Simulation summary

chalcopyrite CuAlS2 (I-42d)
functional: r2SCAN
volume per atom: 18 Å³ per atom
experimental value: volume 18.57 Å³/atom (diffraction)

TaCo₂As₃ (Pnma)
functional: r²SCAN+rVV10
total magnetic moment per atom: 0.0 μ_B/atom

(061)-oriented MAB phase Mn₂AlB₂ surface
functional: r2SCAN
work function Φ: 4.4 eV

InRuO₄ (Pnc2)
functional: r2SCAN
total magnetic moment per atom: 0.0 μ_B/atom

CoPd₂Te₂ (Ibam)
functional: r2SCAN
bulk modulus B: 99 GPa

Nb₂FeC (P6₃/mmc)
functional: r2SCAN
ΔH_f: -0.2 eV per atom

CrRhO3 (R3c)
functional: r²SCAN+U
volume per atom: 10 Å³ per atom

TiO (Pm3̄m)
functional: r²SCAN+U
calculated density: 4.66 g/cc
N(E_F): 0.355 per eV per atom
experimental value: TiO (NaCl-related): density 4927 kg/m³